TaTi3Si4 in Pmmm, [100] axis strained uniaxially by -3% / PET-OMat-S (machine-learned potential) / average volume per atom 14.9 A^3/atom
Ag3Cu3Sn2 in Pm / DFT-PBE / average volume per atom 17.1 A^3/atom
Ni in Fm-3m / DFT (LDA) / average volume per atom 10.0 A^3/atom [measured: volume = 10.94 Å³/atom (293 K, diffraction)]
Hf2CAl in Imm2 / DFT-r2SCAN / average volume per atom 15.5 A^3/atom
CsCl-type potassium bromide, P = 8 GPa / DFT-PBEsol / average volume per atom 23.9 A^3/atom [measured: KBr (Fm-3m) at ambient pressure: volume = 35.94 Å³/atom (diffraction)]
Zn2AsF in R3m, P = 5 GPa / DFT-PBEsol / average volume per atom 14.9 A^3/atom
TlAlPAs in Pmm2 / DFT-PBE / average volume per atom 25.8 A^3/atom
NbSe2F in Amm2, at 8 GPa / MACE-MPA-0 (machine-learned potential) (remark: doubtful: it relaxed to a cell whose proportions differ from the given one's by over 8%) / average volume per atom 23.6 A^3/atom
BaAl4 in I4/mmm, +1.5% biaxial strain parallel to (001) / PET-MAD-S 1.6 (machine-learned potential) / average volume per atom 24.1 A^3/atom
Mo3Mn3IrPt in Pm / PET-OMat-S (machine-learned potential) / average volume per atom 13.6 A^3/atom
Mo3CrN4 in P-3m1, [1-100] axis strained uniaxially by -0.8% / MACE-MPA-0 (machine-learned potential) / average volume per atom 9.6 A^3/atom
Mn3FePd3Ni in Imm2, [100] axis strained uniaxially by -1.5% / PET-OMat-S (machine-learned potential) (remark: not the ground state) / average volume per atom 14.1 A^3/atom